FeCoB2 in Pmn21, (100) surface, 9.0 Å film / GGA-PBE (remark: doubtful: it includes the strain energy of another functional's geometry) / surface energy: 2.97 J/m^2
TaMoN<sub>2</sub>(10-10) surface in P-3m1, thickness t = 9.9 Å / optB86b-vdW / work function φ: 4.46 eV
ordered MgSn<sub>0.5</sub>Si<sub>0.5</sub>N<sub>2</sub> in I-4, neutral vacancy on the Sn sublattice, supercell of 32 atoms / r²SCAN (remark: doubtful) / calculated largest gap near E<sub>F</sub>: 0.775 eV
NiClI in R3m / SCAN / total magnetic moment per atom: 0.67 μ_B/atom
ordered Cd<sub>0.5</sub>Hg<sub>0.5</sub>S<sub>0.5</sub>Se<sub>0.5</sub>(11-20) surface in R3m, thickness t = 6.4 Å / GGA-PBEsol / surface energy: 0.31 J/m^2
tetragonal HfO<sub>2</sub>(100) surface, thickness t = 10.7 Å / HSE06@PBE / calculated minimum direct band gap: 5.471 eV; vs experiment: bulk HfO2 (monoclinic, P21/c): smallest direct gap 5.61 eV (powder, 300 K, diffuse reflectance)
AuAg<sub>9</sub>Bi<sub>2</sub> in Cmmm / GGA-PBE (remark: doubtful: it includes the strain energy of another functional's geometry) / E<sub>f</sub>: 0.04 eV/atom
zinc-blende CdSe(110) surface in F-43m, thickness t = 6.6 Å / HSE06@PBE / calculated band gap: 2.20 eV; vs experiment: bulk CdSe (zincblende, F-43m): band gap 1.7 eV (300 K)
RuCo<sub>4</sub>(001) surface in C2/m, thickness t = 5.3 Å / r²SCAN / calculated band gap: 0.00 eV
CrCTe(100) surface in Pmn2<sub>1</sub>, thickness t = 8.5 Å / GGA-PBE / total magnetic moment per atom: 0.67 μ_B/atom
GeSn<sub>2</sub>S<sub>3</sub>Se<sub>3</sub> in Cm, two-dimensional structure, number of layers: 1 / r²SCAN+rVV10 / effective mass of electrons: 0.34 m0
A-type Gd<sub>2</sub>O<sub>3</sub>, La on the Gd site, 1 out of 12 / r²SCAN+D3(BJ)-ATM / net spin magnetic moment per cell: 77 Bohr magnetons / largest local spin magnetic moment μ<sub>spin</sub>: 6.835 Bohr magnetons
LiZn, (111)-oriented slab, approx. thickness 11 Å, Cu instead of the outermost Li / GGA-PBE / work function φ: 4.29 eV
ZrNi5 in F-43m / DFT-LDA (remark: doubtful) / electronic density of states near the Fermi level (within about 0.4 eV): 1.052 states/eV per atom
ordered In<sub>0.5</sub>Al<sub>0.5</sub>N(100) surface in Pmn2<sub>1</sub>, thickness t = 8.2 Å / HSE06@PBE / conduction band minimum below the vacuum level: 3.98 eV
layered lithium cobalt oxide, Ca incorporated on the Li sublattice, 1 in 7 / WC (remark: doubtful: the moment doesn't fit the electron count, so bands are partly filled on this k-mesh) / net spin magnetic moment per cell: 0.871 Bohr magnetons / largest local spin magnetic moment μ<sub>spin</sub>: 0.129 Bohr magnetons